First-principles data

compound; space group; system; theory; result; measured
triclinic Be₂B₆O₁₁; P1̄; -; DFT (r2SCAN); "modulus of rigidity 170 GPa; Young modulus 419 GPa"; -
orthorhombic tin oxide (Sn₃O₂); Cmme; -; r2SCAN+rVV10; magnetic moment per atom 0.00 Bohr magnetons per atom; -
delta-YH2; Fm-3m; compare: elements; DFT-PBEsol; "PBEsol equilibrium volume 11.40 A^3/atom; formation energy calculated with the PBEsol functional -0.791 eV atom⁻¹"; volume = 11.71 Å³/atom (diffraction), formation enthalpy = -226 kJ/mol (from hydrogen-saturated metal and H2 gas, van't Hoff plot)
ZnGaSi2P4; C2; -; r2SCAN+rVV10; calculated electronic band gap 1.24 eV; -
orthorhombic thallium palladium telluride (Tl₂PdTe₂); Pbam; -; r2SCAN+rVV10; "modulus of rigidity 11 GPa; Young modulus 29 GPa"; -
orthorhombic WFe₄ intermetallic; Fmmm; -; DFT (r2SCAN); "crystallographic density Dx 10.64 g/cc; E_coh 5.22 eV atom⁻¹; DOS at the Fermi level 0.714 per eV per atom"; -
tetragonal Na₂Mg₃Pb₂ intermetallic; P4̄2c; -; DFT (r2SCAN); atomic volume 25.7 A^3/atom; -
AsF5; P63/mmc; -; diffusion Monte Carlo on cohesion (with LDA's fixed nodes); DMC cohesive energy 3.46 eV atom⁻¹; -